[DFT-r2SCAN] EuHCl (space group P4/nmm): modulus of rigidity = 28.6 GPa, tensile modulus = 71 GPa
[r2SCAN0] KAlSi2O6 (space group I41): V/N = 14.4 A^3/atom [observed: KAlSi2O6 (I41/a): volume = 14.43 Å³/atom (diffraction)]
[DFT-r2SCAN] Ir3PbBi2 (space group P6/mmm): ΔHf = 0.37 eV/atom
[G0W0 with the Bethe-Salpeter equation (from r2SCAN)] cubic CsSrCl3: lowest direct exciton energy (G0W0+BSE) = 7.49 eV, calculated binding energy of the exciton associated with the optical gap = 0.91 eV
[r2SCAN+U] Cl3 Ni1 Tl1 (space group #194): maximum local magnetic moment = 1.66 μ_B, μ0M = 0.00 T, energy of the lowest non-ferromagnetic order relative to the ferromagnetic state = -6.8 meV per magnetic atom
[DFT-r2SCAN] Be1 Ni1 (space group #227): ΔHf = -0.19 eV/atom
[DFT-HSE06] Hf1 O2 (space group #15): V/N = 11.5 A^3/atom [observed: Hf1 O2 (P21/c): volume = 11.53 Å³/atom (diffraction)]
[G0W0 from r2SCAN] La2 S5 Sn1 (space group #55): lowest direct Eg^QP (G0W0 from r2SCAN) = 0.85 eV, energy of the minimum direct gap above Eg in r²SCAN-based G₀W₀ = 0.15 eV
[an optimally tuned hybrid (PBE-based)] LiBO2 (space group I-42d): calculated band gap indirectness (E_dir − Eg) from the optimally tuned hybrid = 0.07 eV, tuned short-range exact-exchange admixture = 36.0 %, spatial spread of the Wannier orbital on which the hybrid functional is tuned = 1.82 Å²
[r2SCAN+U+rVV10] Br2 Cr1 I2 V1 (space group #15): V/N = 29.5 A^3/atom
[r2SCAN+rVV10] Ca4 Cl6 O1 (space group #186): mass density = 2.71 g/cm^3, E_hull (compound itself excluded from the hull) = -32 meV/atom, E_coh = 4.71 eV/atom
[r2SCAN+rVV10] Ca2 O1 Sb2 Yb2 (space group #139): ΔHf = -1.83 eV/atom
[DFT-r2SCAN] Ir2 Y3 (space group #127): total magnetic moment per atom = 0.00 μB per atom
[r2SCAN+U] F6 K1 Ni2 (space group #225): maximum local magnetic moment = 1.48 μ_B, μ0M = 0.30 T, magnitude of the spin polarisation P at the Fermi energy = 100 %, energy of the lowest non-ferromagnetic order relative to the ferromagnetic state = 42 meV per magnetic atom
[DFT-HSE06] Cu1 F6 Li5 (space group #12): V/N = 8.8 A^3/atom
[r2SCAN+U] Fe1 La1 O2 (space group #166): maximum local magnetic moment = 2.92 μ_B, μ0M = 0.00 T, energy of the lowest non-ferromagnetic order relative to the ferromagnetic state = -213.3 meV per magnetic atom